Fe2Co3Ge (P-3m1, no. 164) / PBEsol / V/N 11.2 Å3/atom
MnPt4Zn3 (Pmmm, no. 47) / HSE06 / V/N 14.5 Å3/atom
PbZrO3 (P21/m) / r2SCAN / V/N 14.0 Å3/atom; vs expt.: PbZrO3 (Pbam): volume = 14.25 Å³/atom (300 K, diffraction)
C16H22O8 (P-1), at 2 GPa / r²SCAN+D3(BJ) / V/N 8.1 Å3/atom; vs expt.: C16H22O8 (P-1) at ambient pressure: volume = 9.77 Å³/atom (293 K, diffraction)
dhcp Al (P63/mmc) / PET-MAD-S 1.6 (machine-learned potential) / V/N 16.0 Å3/atom; vs expt.: Al (Fm-3m): volume = 16.60 Å³/atom (diffraction)
Ca2V2N3 (C2/m, no. 12) / PBEsol / V/N 13.0 Å3/atom
InGa3BBi5 (R3m, no. 160) / r2SCAN / V/N 31.0 Å3/atom
Pt2AgAuGa4 (Pm, no. 6), biaxially strained by +2% in the (010) plane / r2SCAN / V/N 16.9 Å3/atom
Cu2CdGeS2Se2 (C2) / MACE-MPA-0 (machine-learned potential) / V/N 22.1 Å3/atom
La4As2SSe2 (C2/m, no. 12), +1% [010] uniaxial strain / r2SCAN / V/N 29.2 Å3/atom
Zn3Se2Te (I-4m2, no. 119), +2% [100] uniaxial strain / HSE06 / V/N 25.2 Å3/atom
Pt3Ag7 (C2/m), +0.75% biaxial strain in the (001) plane / EAM (force field) / V/N 15.9 Å3/atom
PrAgAl3 (I4mm, no. 107), biaxially strained by +0.75% in the (100) plane / PET-OMat-S (machine-learned potential) / V/N 21.0 Å3/atom
Fe5Co4Si3 (Imm2, no. 44) / r2SCAN / V/N 10.8 Å3/atom
Hf2PtNiSi4 (Pm, no. 6) / r2SCAN / V/N 14.7 Å3/atom
CaPt2Au4 (I4/mmm, no. 139) / r2SCAN / V/N 18.5 Å3/atom